Computed values

hexagonal Ag1 Au1 Zn2 Zr2 (P-6m2), 2.5 GPa by SOGGA => theoretical band-gap energy 0.00 eV
monoclinic Ba2 O6 Ta1 Y1 (C2/m), constrained to the Ba2LaTaO6 lattice by mTASK => theoretical band-gap energy 4.87 eV [experimental value: unstrained Ba2 O6 Ta1 Y1 (Fm-3m): band gap 4.6 eV (powder, diffuse reflectance)]